Calculated properties

Compound	Symmetry	Case	Functional	Remark	Result	experimental value
InCdLi2	Fm-3m	-	LDA	-	D(E) averaged from about 0.2 eV below to about 0.2 eV above EF 0.263 states/eV per atom; avg. Fermi velocity vF 12.77 10⁵ m/s; G_Hill 30.40 GPa; modulus of elasticity (Hill average) 75.31 GPa; C11 65.29 GPa; C12 39.43 GPa	-
BeSnPBi	Cc	-	PBEsol	-	volume 24.2 A^3/atom	-
C2H6Hg2O6S2	C2/c	pressurized to 6 GPa	LDA	doubtful	hole effective mass (harmonic mean over directions) 1.290 m0	-
Ir6NbHf2Sc3	Cmmm	-	r²SCAN	-	volumetric mass density 14.32 g cm⁻³; mean nearest-neighbour distance 2.786 Å; a-axis lattice constant 4.359 Å; lattice parameter b 13.08 Å; cell parameter along the c axis 7.071 Å; Nb-site bond length averaged over the 14 nearest neighbours 2.972 Å	-
ordered Hf0.25Ti0.75O2	Immm	-	HSE06	-	calculated direct band gap 3.791 eV; hole effective mass (harmonic mean over directions) 2.249 m0	-
Co3PdNi2	Amm2	-	EAM (force field)	-	B0 167 GPa	-
PtMoSe2Te2	P-3m1	-	PBEsol+DMFT	-	largest local d moment surviving at long times in the paramagnet 0.222 Bohr magnetons; maximum short-time (τ = 0) d-shell moment 1.875 Bohr magnetons; quasiparticle mass renormalisation 1.185	-
AlTaHf	P63/mmc	-	mBEEF	-	volume 17.7 A^3/atom	-
Zn2Au2Ca3Sb4	P-3m1	-	r²SCAN	-	volume 25.8 A^3/atom	-
ZrAl2PbO6	R32	-	PBEsol	-	calculated direct band gap 2.804 eV	-
Pd8Si2Bi	C2/m	-	r²SCAN	-	D(E) averaged from about 0.4 eV below to about 0.4 eV above EF 0.372 states/eV per atom	-
wurtzite InAs	P63mc	-	r2SCAN0	-	volume 27.8 A^3/atom	InAs (F-43m): volume = 27.79 Å³/atom (diffraction)
FeSc2Mg	P4/mmm	-	HSE06	doubtful: differences from other cells or methods may come from unequal k-meshes, smearings or other settings	G_Hill 57.12 GPa; modulus of elasticity (Hill average) 136.0 GPa; C11 190.5 GPa; C12 11.89 GPa; C13 44.86 GPa; C33 94.56 GPa	-
VCo	Pm-3m	+3% uniaxial strain along [111], other dimensions held	PBEsol+DMFT	-	largest local d moment surviving at long times in the paramagnet 0.793 Bohr magnetons; maximum short-time (τ = 0) d-shell moment 1.981 Bohr magnetons; quasiparticle mass renormalisation 2.165	-
LuMg4La3	P4/mmm	+2.25% biaxial strain parallel to (001)	rev-vdW-DF2	-	D(E) averaged from about 0.2 eV below to about 0.2 eV above EF 1.100 states/eV per atom	-
C16H12N8S2	P-1	-	r2SCAN+D3(BJ)-ATM	-	volume 10.3 A^3/atom	volume = 10.72 Å³/atom (153 K, diffraction)